{"formula": "NbS2", "sg": "P-6m2", "xc": "optB86b-vdW", "calculated bandgap energy [eV]": 0.00, "observed": "NbS2 (phase not stated): band gap = 0 eV (a metal, no gap)"}
{"formula": "monoclinic VO2(NO3)", "sg": "P21/m, #11", "case": "(001) slab", "xc": "r2SCAN+rVV10", "ionisation energy I at the semilocal level [eV]": 8.69, "EA (semi-local DFT) [eV]": 6.77}
{"formula": "tetragonal VNi2Pd4Pt3", "sg": "P4/mmm, #123", "xc": "r²SCAN", "remark": "the magnetic order is undecided", "maximum local magnetic moment [Bohr magnetons]": 1.57, "saturation magnetization [T]": 0.12, "absolute spin polarisation at the Fermi level [%]": 44, "magnetic energy difference ΔE = E_other − E_FM (lowest-energy other order) [meV per magnetic atom]": -15}
{"formula": "orthorhombic LaNiSi2(111)", "sg": "Cmcm, #63", "case": "no spin", "xc": "r²SCAN", "electron work function [eV]": 3.84}
{"formula": "LiAgO", "sg": "I4/mmm", "xc": "r²SCAN", "average volume per atom [Å3/atom]": 13.2}
{"formula": "tetragonal BaIr2Ge2(001)", "sg": "I4/mmm, #139", "xc": "GGA-PBE", "surface energy per unit area [J/m²]": 0.65}
{"formula": "rhombohedral TlSc2InSe4", "sg": "R-3m, #166", "case": "no spin", "xc": "r2SCAN+rVV10", "average volume per atom [Å3/atom]": 25.6}
{"formula": "cubic Zr2Ir6B", "sg": "Fm-3m, #225", "xc": "r²SCAN", "ΔH_f [eV/atom]": -0.89}
{"formula": "LuTeI", "sg": "Pmmn", "case": "(001) surface", "xc": "r2SCAN+rVV10", "surface energy per unit area [J/m²]": 0.12}
{"formula": "tetragonal NaLi2TaSe4", "sg": "P-42m, #111", "xc": "r2SCAN+rVV10", "net magnetization [μB/atom]": 0.00}
{"formula": "monoclinic TlVO3·H2O", "sg": "P21, #4", "xc": "r²SCAN", "D_calc [g/cm³]": 5.02, "energy above the convex hull of competing phases [meV atom⁻¹]": 33, "crystal binding energy relative to isolated atoms [eV/atom]": 4.52}
{"formula": "monoclinic copper dichromate (CuCr2O7)", "sg": "C2/c, #15", "case": "V_O[0], O-rich", "xc": "r2SCAN+U", "formation energy E_f [eV]": 1.58}
{"formula": "orthorhombic CsBi2F7", "sg": "Pmmn, #59", "xc": "r²SCAN", "D_calc [g/cm³]": 5.91, "energy above the convex hull of competing phases [meV atom⁻¹]": 17, "crystal binding energy relative to isolated atoms [eV/atom]": 3.84}
{"formula": "KZnSb", "sg": "P-6m2", "xc": "HSE", "calculated bandgap energy [eV]": 1.24}
{"formula": "KYS2", "sg": "R-3m", "xc": "r²SCAN", "average volume per atom [Å3/atom]": 25.9, "observed": "volume = 25.54 Å³/atom (293 K, diffraction)"}
{"formula": "45% GaAs-alloyed GaP:Zn (N_Zn = 10^17 cm⁻³, T_growth = 1000 °C, anion share = 0.55)", "xc": "HSE (33% exact exchange) defect energies in mass action", "log₁₀(p/cm⁻³)": 16.97, "common logarithm of the compensating charge per cubic centimetre": 12.61, "log₁₀(solubility/cm⁻³)": 19.92, "supersaturation of the dopant [eV]": -1.37}
{"formula": "C15 SrAl2(111)", "case": "another cut", "xc": "GGA-PBE", "surface energy per unit area [J/m²]": 0.80}
{"formula": "AlB2-type ThAl2", "xc": "r²SCAN", "calculated bandgap energy [eV]": 0.00}
{"formula": "tetragonal Sc2MgGa2(100)", "sg": "P4/mbm, #127", "xc": "GGA-PBE", "electron work function [eV]": 3.82}
{"formula": "orthorhombic strontium plumbate", "case": "element: O, temperature: 1200, vacancies: 2", "xc": "PET-MAD corrected by r2SCAN, by classical dynamics", "activation energy for O diffusion with 2% O vacancies from MD with a DFT-corrected potential [eV]": 0.55}
{"formula": "hexagonal Lu3CoGa5", "sg": "P-62m, #189", "xc": "r²SCAN", "average volume per atom [Å3/atom]": 17.9}
{"formula": "Li2CdGeSe4", "sg": "I-4", "xc": "r2SCAN+rVV10", "D_calc [g/cm³]": 4.36, "energy above the convex hull of competing phases [meV atom⁻¹]": -15, "crystal binding energy relative to isolated atoms [eV/atom]": 3.30, "observed": "Li2CdGeSe4 (orthorhombic): density = 4.357 g/cm³ (calculated from X-ray cell)"}
{"formula": "orthorhombic Cs5GdO4", "sg": "Pmmn, #59", "xc": "r²SCAN", "ΔH_f [eV/atom]": -1.77}
{"formula": "tetragonal CsLaRh4As4(001)", "sg": "P4/mmm, #123", "case": "another cut", "xc": "r2SCAN+rVV10", "surface energy per unit area [J/m²]": 0.70}